First-principles data

Compound; Symmetry; System; Functional; Remark; Top optical phonon [cm⁻¹]; measured
tetragonal Sc2ZnGeN4; I-4; -; DFT-r2SCAN; without LO-TO splitting; 700; -
monoclinic Cs2KRbPt2C4; Cm; -3% biaxial strain in the (010) plane; DFT-r2SCAN; without LO-TO splitting; 1944; -
hexagonal Ba2SrBr6; P-62m; -; DFT-r2SCAN; without LO-TO splitting; 144; -
trigonal Zr2Pt2Se7Te; P3m1; +1.5% uniaxial strain along [1-100], other dimensions held; rVV10; without LO-TO splitting; 237; -
BaMgOPo; P63mc; +2% biaxial strain in the (0001) plane; PET-MAD-S 1.6 (machine-learned potential); without LO-TO splitting; 616; -
Cs4Pt2S2TeSe; Cm; -; PET-OMAD-S (machine-learned potential); without LO-TO splitting; 304; -
ScVO4; P2/c; -2.4% uniaxial strain along [010], other dimensions held; DFT-r2SCAN; without LO-TO splitting; 873; unstrained ScVO4 (I41/a): highest zone-centre phonon = 826.1 cm⁻¹ (powder, Raman)
orthorhombic Zr2InB2; Cmmm; -; DFT-PBEsol; without LO-TO splitting; 933; -